Simulation summary

PBEsol predicts that Ta5Pd2 [I4/mmm] (+2.4% biaxial strain in the (001) plane) (remark: without LO-TO splitting) has a highest Γ-point phonon frequency of 184 1/cm.
PET-MAD-S 1.6 (machine-learned potential) predicts that YGaO3 [R32] (remark: without LO-TO splitting) has a highest Γ-point phonon frequency of 643 1/cm.
BEEF-vdW predicts that rock-salt NbC [Fm-3m] (+2.25% uniaxial strain along [111], other dimensions held) (remark: without LO-TO splitting) has a highest Γ-point phonon frequency of 489 1/cm. When unstrained NbC (Fm-3m) is measured, the zone-centre TO phonon is 17 THz (zone-centre optical mode, TO and LO not distinguished).
BEEF-vdW predicts that the Sr-Ir-In compound SrIr2In2 [#139] (remark: without LO-TO splitting) has a highest Γ-point phonon frequency of 190 1/cm.
PBEsol predicts that InAl3N3As [#6] (at a pressure of 16 GPa) (remark: without LO-TO splitting) has a highest Γ-point phonon frequency of 783 1/cm.
r2SCAN gives CsBaN3O6 [R3] (remark: without LO-TO splitting) a highest Γ-point phonon frequency of 1369 1/cm.
PET-OMat-S (machine-learned potential) gives manganese gallium germanide (MnGaGe) [#129] (-3.6% (100) biaxial strain, out-of-plane dimension fixed) (remark: without LO-TO splitting) a highest Γ-point phonon frequency of 302 1/cm.
r2SCAN predicts that RbNa2SbO4 [#121] (+3% (001) biaxial strain, out-of-plane dimension fixed) (remark: without LO-TO splitting) has a highest Γ-point phonon frequency of 702 1/cm.
PBEsol gives scandium barium tin oxide (Sc2BaSnO6) [#146] (remark: without LO-TO splitting) a highest Γ-point phonon frequency of 672 1/cm.
rev-vdW-DF2 gives Sb4AlNAs4 [I-4] (remark: without LO-TO splitting) a highest Γ-point phonon frequency of 356 1/cm.
r2SCAN gives LaRh2B2O [I4/mmm] (+3% shear strain between [110] and [001]) (remark: without LO-TO splitting) a highest Γ-point phonon frequency of 607 1/cm.
HSE06+D3(BJ) gives carbon dioxide (CO2) [#167] (remark: without LO-TO splitting) a highest Γ-point phonon frequency of 2444 1/cm. Measurements on CO2 (alpha-CO2 (cubic), Pa-3) find a highest zone-centre phonon of 2344 cm⁻¹ (film, 65 K, infrared transmission spectroscopy).